{"compound": "Mn2ZnAl(110) surface", "space_group": "No. 123", "system": "5.8 Å thin film", "method": "PBEsol", "near-Fermi-level density of states (DOS, window half-width ≈ 0.2 eV) [states/eV per atom]": 0.750, "electron spin polarization in an energy window around E_F [%]": -22.92, "largest local spin magnetic moment μ_spin [μ_B]": 3.490}
{"compound": "WC-type NbN", "space_group": "No. 187", "system": "B_i⁰, nitrogen-rich, 36 atoms/cell", "method": "PBEsol", "E_form [eV]": 4.24}
{"compound": "GaZnInO4", "space_group": "R3m", "system": "N substituting for O (next to 1 Ga and 3 In), 1 in 16", "method": "MACE-MPA-0 (machine-learned potential)", "substitution energy E_sub [eV]": 4.09}
{"compound": "MnZnTe2(10-10) surface", "space_group": "No. 164", "system": "10.7 Å thin film", "method": "PBE", "mean nearest-neighbour distance [Å]": 2.837, "film thickness (nucleus to nucleus) [Å]": 9.705, "minimum atomic pair distance r_min [Å]": 2.813}
{"compound": "Ir3Ge7-type Mo3Sb7", "method": "PBEsol", "near-Fermi-level density of states (DOS, window half-width ≈ 0.4 eV) [states/eV per atom]": 0.839}
{"compound": "SnSeS", "space_group": "No. 74", "method": "PBE", "ΔE_mix vs. Fd-3m SnS2 and Fd-3m SnSe2 [meV/atom]": 3.518}
{"compound": "MoVS4", "space_group": "No. 187", "system": "Fe_Mo, sublattice concentration 1/4", "method": "PBE+D3(BJ)", "near-Fermi-level density of states (DOS, window half-width ≈ 0.4 eV) [states/eV per atom]": 0.469, "electron spin polarization in an energy window around E_F [%]": 6.20, "total spin magnetic moment of the cell [μ_B]": 3.784, "largest local spin magnetic moment μ_spin [μ_B]": 1.158}
{"compound": "Mg5SSe3Te", "space_group": "Imm2", "system": "(100) surface, 6.4 Å film", "method": "SevenNet-l3i5+D3(BJ) (machine-learned potential)", "surface energy γ [J m-2]": 0.67}
{"compound": "SnSi5C6", "space_group": "R3", "system": "B substituting for C (site 4 of 4), 1 in 12", "method": "PBE", "cell parameter a [Å]": 5.524, "lattice parameter c [Å]": 15.75, "mean distance between the dopant and its 4 nearest neighbours [Å]": 2.027, "relative change in volume per atom [%]": 1.862}
{"compound": "ordered Mg0.5Zn0.5O", "space_group": "No. 156", "lab value": "Mg0.5Zn0.5O (alloy): band gap 4.5 eV (film)", "method": "HSEsol", "calculated maximum bandgap in the neighbourhood of the Fermi energy [eV]": 3.246, "calculated highest occupied to lowest unoccupied eigenvalue gap [eV]": 3.246}
{"compound": "Cr", "system": "(001) thin film, ~10 Å thick", "method": "PBE", "remark": "doubtful", "cell parameter a [Å]": 2.846, "mean nearest-neighbour distance [Å]": 2.410, "vertical height h between the lowest and highest atoms [Å]": 8.281}
{"compound": "tetragonal zircon BiVO4", "space_group": "I41/amd", "method": "MS2", "remark": "doubtful: it includes the strain energy of another functional's geometry", "ΔH_f [eV per atom]": -2.04}
{"compound": "rock-salt LaSe(001) surface", "system": "9.2 Å thin film", "method": "PBE+SOC", "near-Fermi-level density of states (DOS, window half-width ≈ 0.2 eV) [states/eV per atom]": 0.456}
{"compound": "ordered Mg0.4Zn0.6O", "space_group": "No. 12", "system": "N_O (site 1 of 3), sublattice concentration 1/15", "lab value": "Mg0.4Zn0.6O (alloy, wurtzite, P63mc): optical gap 4.35 eV (film, 298 K, approximate, excitonic absorption edge, barrier layers, optical transmittance)", "method": "PBE", "calculated maximum bandgap in the neighbourhood of the Fermi energy [eV]": 1.428, "calculated highest occupied to lowest unoccupied eigenvalue gap [eV]": 0.000}
{"compound": "Ti2IrCo", "space_group": "P4/mmm", "method": "PBE", "cell parameter a [Å]": 2.993, "lattice parameter c [Å]": 6.358}
{"compound": "Al6Co2Ni", "space_group": "No. 162", "method": "PBEsol", "near-Fermi-level density of states (DOS, window half-width ≈ 0.4 eV) [states/eV per atom]": 0.587, "electron spin polarization in an energy window around E_F [%]": -17.14, "largest local spin magnetic moment μ_spin [μ_B]": 0.577, "ΔE_mix vs. P-3m1 Al2Ni and P-3m1 Al2Co [meV/atom]": 6.776}
{"compound": "NiPb3P4(100) surface", "space_group": "No. 121", "system": "11.9 Å thin film", "method": "MACE-MPA-0 (machine-learned potential)", "surface energy γ [J m-2]": 0.12}
{"compound": "PbCO3", "system": "(010) thin film, approx. thickness 8 Å, Se instead of the outermost O", "method": "HSE06@PBE", "calculated smallest valence-to-conduction band gap at the same k-point [eV]": 2.728}
{"compound": "δ-Ni2Si(010) surface", "system": "7.4 Å thin film", "method": "PBEsol", "surface energy γ [J m-2]": 2.27}
{"compound": "ordered Sn0.125Ge0.125Si0.75O2", "space_group": "No. 5", "method": "RPBE", "ΔH_f [eV per atom]": -2.23}
{"compound": "KSnP", "space_group": "P63mc", "system": "neutral Sn vacancy, 24-atom cell, from the pure elements", "method": "PBEsol", "remark": "doubtful", "E_form [eV]": 2.68}
{"compound": "Ga5P2As3", "space_group": "R3m", "system": "(11-20) surface, 7.9 Å film", "method": "PBEsol+D3", "ionization potential [eV]": 5.03}
{"compound": "tetragonal FeTe", "system": "two-dimensional (2D) nanosheet, 1L nanosheet", "method": "rev-vdW-DF2", "magnetic moment [μ_B/atom]": 0.95}
{"compound": "CuPt-ordered In0.5Ga0.5Sb", "method": "vdW-DF-cx", "remark": "doubtful: it includes the strain energy of another functional's geometry", "ΔH_f [eV per atom]": -0.07}
{"compound": "In3As2Sb(100) surface", "space_group": "No. 119", "system": "8.9 Å thin film", "method": "PBEsol", "surface energy γ [J m-2]": 0.48}
{"compound": "YCl", "system": "two-dimensional (2D) nanosheet", "method": "r2SCAN", "E_vac − E_F [eV]": 4.61}
{"compound": "AgCuIn2Se4", "space_group": "No. 82", "system": "V_Ag⁰, relative to the pure elements, supercell of 32 atoms", "method": "MACE-MPA-0+D3(BJ) (machine-learned potential)", "E_form [eV]": 0.18}
{"compound": "hcp Cu(0001) surface", "system": "22.7 Å thin film", "method": "r2SCAN", "near-Fermi-level density of states (DOS, window half-width ≈ 0.2 eV) [states/eV per atom]": 0.325}
{"compound": "PtTe", "space_group": "R-3m", "lab value": "a = 3.961, c = 19.815 Å (ZrCl-type rhombohedral, 200 K, hexagonal setting, single crystal x-ray diffraction)", "method": "rev-vdW-DF2", "cell parameter a [Å]": 3.991, "lattice parameter c [Å]": 20.13}
{"compound": "BN", "space_group": "P-6m2", "system": "sheet, 2 layers", "method": "GLLB-SC", "harmonic average of the effective mass of holes over crystal directions [m0]": 2.217}
{"compound": "chalcopyrite AgGaSe2", "space_group": "I-42d", "system": "(110) surface, 4.2 Å film", "method": "vdW-DF-C09", "surface energy γ [J m-2]": 0.43}
{"compound": "4H-CdI2", "system": "two-dimensional (2D) nanosheet, 1L nanosheet", "method": "PBE+D3(BJ)", "mean nearest-neighbour distance [Å]": 3.006, "vertical height h between the lowest and highest atoms [Å]": 3.484, "cell parameter a [Å]": 4.242}